* monoclinic Cu2InSe2S (Cc, no. 9): HSE06 computed energy band gap 0.00 eV
* SrAg5Se4 (Immm), (100) surface, 4.2 Å film: HSE06 computed energy band gap 0.00 eV
* tetragonal Ti2CuH2 (titanium copper hydride) (I4/mmm, no. 139): optB88-vdW computed energy band gap 0.00 eV
* inverse Heusler Fe2CoSi, (110) slab, 5.9 Å thick: GGA-PBEsol computed energy band gap 0.00 eV
* tetragonal CeCuOTe (P4/nmm, no. 129): HSE06 (remark: doubtful) computed energy band gap 1.90 eV
* BaNiSi (barium nickel silicide), (001) slab, slab thickness of about 8 Å, indexed in the ordered cell, Si atoms nearest the surface replaced with Ga: HSE06 computed energy band gap 0.00 eV
* rhombohedral ordered InTe0.5Se0.5 (R-3m, no. 166), (11-20) slab, 4.2 Å thick: GGA-PBEsol computed energy band gap 0.00 eV
* tetragonal Ru-Pt compound RuPt (P4/nmm, no. 129), (110) slab, 7.6 Å thick: r2SCAN+D3(BJ)-ATM computed energy band gap 0.00 eV
* tetragonal Ca-Mg compound Ca4Mg (P-42_1c, no. 114), (001) slab, 7.7 Å thick: HISS computed energy band gap 0.00 eV
* tetragonal Ti-Ru-Al compound Ti4Ru5Al (P4/mmm, no. 123), (101) slab, 11.9 Å thick: r²SCAN computed energy band gap 0.00 eV
* trigonal TaSeTe (P3m1, no. 156): TM computed energy band gap 0.00 eV
* Cd2ZnSe3 (Cmc21): HSE06 computed energy band gap 1.73 eV; vs measured: Cd2ZnSe3 (alloy, P63mc): band gap 1.99 eV (295 K, photoluminescence)
* orthorhombic Cd4ZrTiO8 (cadmium zirconium titanium oxide) (P222_1, no. 17): r²SCAN computed energy band gap 2.31 eV
* monoclinic Ru-Co-Ni-Al compound RuCo2Ni2Al5 (Cm, no. 8), (11-20) slab, 8.1 Å thick: GGA-PBEsol computed energy band gap 0.00 eV
* tetragonal Rh-Co-Al compound Rh4CoAl5 (P4/mmm, no. 123): r2SCAN+rVV10 computed energy band gap 0.00 eV
* Hf-Pt compound HfPt2, (101) slab, ~13 Å thick ({301} of the parent tetragonal lattice): HSE06 computed energy band gap 0.00 eV
* VPd2NiGe2 (P21/m), (100) surface, 12.4 Å film: HSEsol computed energy band gap 0.00 eV
* hexagonal Na2TaVSe4 (sodium tantalum vanadium selenide) (P-6m2, no. 187): optPBE-vdW (remark: doubtful: the gap is so narrow that the bands may be crossed or inverted) computed energy band gap 0.14 eV
* rhombohedral Fe-Ga compound Fe6Ga (R-3m, no. 166), (0001) slab, 11.4 Å thick: HISS computed energy band gap 0.00 eV
* Ti-Mo-Mn compound Ti5MoMn6, (001) slab, around 12 Å thick, {110} surface in the parent cubic setting, substitutional Hf on the outermost Ti sites: r²SCAN (remark: doubtful) computed energy band gap 0.00 eV
* orthorhombic FeCo2SiGe (Pmma, no. 51): optB86b-vdW computed energy band gap 0.00 eV
* AlP (P42/mnm), (001) surface, 11.7 Å film: GGA-PBEsol computed energy band gap 1.74 eV; vs measured: bulk AlP (zincblende, F-43m): band gap 2.4 eV (indirect)
* irarsite (IrAsS) (P2_13, no. 198): mBJ computed energy band gap 2.19 eV
* tetragonal Ca-Pd-In compound Ca2PdIn (P4/mmm, no. 123), (110) slab, 9.9 Å thick: HSE06 computed energy band gap 0.00 eV